First-principles data

Calculations on LiTiPtIn in No. 216 with MACE-MPA-0 (machine-learned potential) yield a min. optical phonon freq. at Γ (imag. as negative) of 156.7 cm^-1.
With TASK, we obtain for Ca2ScAgO4 in P4/mmm an average electron effective mass of 1.23 m_0.
Calculations on ZrTiAg₂Si₄ in No. 99 with LDA (VWN) yield a DOS within ~0.2 eV of EF of 0.422 states/eV per atom.
With optPBE-vdW, we obtain for WNi₃ in No. 194 a mean atomic volume of 12.1 Å³/atom.
With PET-OMAD-S+D3(BJ) (machine-learned potential), we obtain for Al₂Te₅ in No. 36 ((001)-plane biaxial strain: -1%) (remark: without LO-TO splitting) a highest-frequency Γ mode without LO–TO splitting of 376 cm^-1.
With PET-OMAD-S (machine-learned potential), we obtain for ZrPtGe in No. 186 a mean atomic volume of 17.5 Å³/atom. Experimentally, ZrPtGe (Pnma) has a volume of 16.91 Å³/atom (295 K, diffraction).
Calculations on ScTiFe₃Re in No. 160 with DFT (PBEsol) (remark: not the ground state) yield a DOS within ~0.4 eV of EF of 1.076 states/eV per atom, a spin polarization near EF of -17.31 %, a maximum phonon frequency at Γ (simulation cell) of 354.2 cm^-1, a maximum site-projected spin moment of 0.868 Bohr magnetons and a ScTiFe₄–ScTiRe₄ mixing energy (F4̄3m endmembers as reference) of 18.68 meV per atom.
With TM, we obtain for InGa₃As₂N₂ in No. 6 a calculated energy band gap of 0.00 eV.
Calculations on beta-GaSe in P63/mmc (-1.5% uniaxial strain along [1-100]) with r2SCAN+D3(BJ) yield an elastic strain energy of 1.674 meV per atom and an axial stress under uniaxial loading (tensile positive) of -1.462 GPa.
Calculations on ZnIn2Se4 in I-4 with DFT (PBEsol) yield a formation energy from the elements of -0.56 eV per atom.
Calculations on NaBaAgSnTe3S in P1 with DFT (r2SCAN) yield an average distance between Te and its 3 nearest neighbours of 2.979 angstrom.
With DFT (r2SCAN), we obtain for Hg2Sn2BiAs3 in C2 an average distance between As and its 4 nearest neighbours of 2.675 angstrom and an average distance between Bi and its 4 nearest neighbours of 2.911 angstrom.
With r2SCAN+D3(BJ)-ATM, we obtain for Ca₂LaNbO₆ in No. 87 a mean atomic volume of 14.4 Å³/atom.
With r2SCAN+rVV10, we obtain for CaRuCu₂ in No. 160 a formation energy from the elements of 0.21 eV per atom.
Calculations on Ga₃InAs₂Sb₂ in No. 25 with PET-OMAD-S (machine-learned potential) yield a min. optical phonon freq. at Γ (imag. as negative) of 42.49 cm^-1.
With DFT (PBEsol), we obtain for Al5N2P2Sb in R3m (remark: doubtful) a DOS within ~0.2 eV of EF of 0.180 states/eV per atom.
With optB86b-vdW, we obtain for WPt₂Ni in No. 123 a DOS within ~0.4 eV of EF of 1.304 states/eV per atom, a spin polarization near EF of 6.39 % and a maximum site-projected spin moment of 0.462 Bohr magnetons.
Calculations on Zr₃Ti₃CoSe₂ in No. 189 with DFT (r2SCAN) yield an ab-plane electron-phonon resistivity at room temperature of 219.5 uOhm cm, a c-axis resistivity due to electron-phonon scattering at room temperature of 27.59 uOhm cm, a dimensionless electron–phonon coupling λel-ph of 0.429 and an electron mean free path λ (300 K) of 3.419 nm.
With hybrid DFT (HSE06), we obtain for Zr₂Si₃C₅ in No. 119 a mean atomic volume of 12.5 Å³/atom.
With DFT (LDA), we obtain for AgLi₂LaP₂ in No. 164 a bulk modulus B0 of 76 GPa.
Calculations on InGaS2 in P3m1 with r2SCAN+D3(BJ) yield a mean atomic volume of 23.9 Å³/atom.
Calculations on Ba₄Hf₃O₁₀ in No. 139 with hybrid DFT (HSE06) yield a cell length a of 4.174 angstrom, a unit cell dimension c of 30.11 angstrom, a density of 7.880 g/cm^3, a mean nearest-neighbour distance of 2.250 angstrom, a d_min(O–first shell) of 2.072 angstrom and a longest O bond length in the first coordination shell of 2.114 angstrom.
With DFT (PBEsol), we obtain for spinel Sc2MgSe4 in Fd-3m a mean atomic volume of 24.4 Å³/atom.
Calculations on SrMgO₂ in No. 152 with DFT (r2SCAN) yield a mean atomic volume of 15.3 Å³/atom.
With vdW-DF-cx, we obtain for Rb2HgF6 in Fm-3m a mean atomic volume of 18.4 Å³/atom.
Calculations on Cu₂SnSTeSe in No. 4 with DFT (LDA) (remark: doubtful: it includes the strain energy of another functional's geometry) yield a Cu₂SnSSe₂–Cu₂SnSTe₂ mixing energy (Cmc21 endmembers as reference) of 3.643 meV per atom.
Calculations on Ge₂SSe₃ in No. 8 ((001)-plane biaxial strain: -2.4%) with QSGW yield a calculated lowest direct bandgap of 3.095 eV.
With vdW-DF2, we obtain for 4H-ZnS in No. 186 (at 2.5 gigapascals) a mean atomic volume of 20.8 Å³/atom. When ZnS (4-layer polytype, P63mc) at ambient pressure is measured, the volume is 19.81 Å³/atom (diffraction).
With DFT (PBEsol), we obtain for Pb4Cd2Se3Te3 in Cm a calculated energy band gap of 0.30 eV.
Calculations on Ti₂PdSi₂ in No. 127 with DFT (PBEsol) (remark: without LO-TO splitting) yield a highest-frequency Γ mode without LO–TO splitting of 477 cm^-1.
With DFT (r2SCAN), we obtain for AgInSTe in No. 24 a cell length a of 6.082 angstrom, a unit-cell parameter b of 6.323 angstrom, a unit cell dimension c of 12.03 angstrom, a density of 5.487 g/cm^3 and a mean nearest-neighbour distance of 2.600 angstrom.
With GFN1-xTB (tight binding), we obtain for B4NP3 in P3m1 a G_Hill of 134.2 GPa, a Hill-averaged Young's modulus of 327.2 GPa, an elastic tensor component C11 of 366.2 GPa, an elastic tensor component C12 of 117.3 GPa, an elastic tensor component C13 of 72.75 GPa and an elastic tensor component C33 of 497.0 GPa.